potassium lead fluoride KPbF$_{3}$ (space group Pm-3m); DFT (PBEsol); calculated band gap 2.6 eV
intermetallic La$_{4}$Pt$_{3}$Au (space group Pmm2); BEEF-vdW; density of states within about 0.2 eV of the Fermi level 0.835 states/eV per atom
beta-acetonitrile (C2H3N) (space group Cmc21); HSE06+D3; volume 10 Å³/atom; vs experimental value: volume = 10.74 Å³/atom (206 K, diffraction)
HfFe2In (space group P4/mmm); MS0; calculated band gap 0.0 eV
CuGa$_{2}$GeO$_{5}$ (space group P3m1); BEEF-vdW (remark: doubtful: the cells may be in different spin or electronic states, so their differences needn't come from the stated change); density of states within about 0.2 eV of the Fermi level 0.391 states/eV per atom
cerium iridium cobalt silicide CeIrCoSi$_{2}$ (space group C2); DFT (PBEsol); net moment 0.1 μB/atom
MnFe2Co4Pt2 (space group P3m1), -2% biaxial strain in the (0001) plane; DFT (PBEsol); net moment 1.3 μB/atom
C6H16Cu2N2O12 (space group P-1), at 0.5 GPa; rVV10; lowest optical phonon at the zone centre (negative if imaginary) 41.25 cm⁻¹